At the HSE06 level, AgKF6 (space group R-3m, rhombohedral) (at 4.5 GPa) shows a calculated band-gap energy of 3.3 eV.
According to GFN1-xTB (tight binding), NbW3S8 (space group R-3m) has a volume of 16 Å^3/atom.
At the PBEsol level, RhSn2 (space group Fm-3m) (+1% biaxial strain in the (001) plane) shows a DOS within ~0.2 eV of E_F of 0.391 states/eV per atom, a Fermi-surface average of v_F of 8.284 10⁵ m/s, an elastic strain energy of 1.957 meV per atom and a mean biaxial stress (tension positive) of 1.532 GPa.
According to PBEsol, BaSrLa2Se6 (space group Cm) has a shear modulus (VRH average) of 10.63 GPa, an E_Hill of 28.64 GPa, a Poisson's ratio from the Hill-averaged bulk and shear moduli of 0.347, a polycrystalline longitudinal sound velocity of 3.135 km/s and a polycrystalline shear wave velocity of 1.516 km/s.
At the PBEsol level, Zn2AgY3 (space group P-3m1, trigonal) shows a DOS within ~0.2 eV of E_F of 1.013 states/eV per atom, an intraband plasma frequency ω_p (isotropic average) of 3.175 eV, an intraband plasma frequency ω_p (E ∥ ab) of 3.421 eV, a c-axis Drude plasma frequency of 2.615 eV, a ⟨ρλ⟩ (orientational average) of 17.25 10⁻¹⁶ Ω m² and a basal-plane resistivity scaling figure of merit (ρ_0λ) of 15.17 10⁻¹⁶ Ω m².
In the lab, unstrained Pt3V (I4/mmm) shows a saturation moment per atom of 0.025 μB (4.2 K, high-field magnetization to 150 kOe). According to r2SCAN+D3(BJ), D022 Pt3V (uniaxial strain ε = +1.5% along [110]) has a total magnetic moment per atom of 0.3 μ_B/atom.
According to PBEsol, WCd2MgO6 (space group R3, rhombohedral) (at 2.5 GPa) (remark: without LO-TO splitting) has a top zone-centre optical mode of 812 cm-1.
At the PBEsol level, Ga3PAsSb (space group C222, orthorhombic) (remark: without LO-TO splitting) shows a top zone-centre optical mode of 335 cm-1.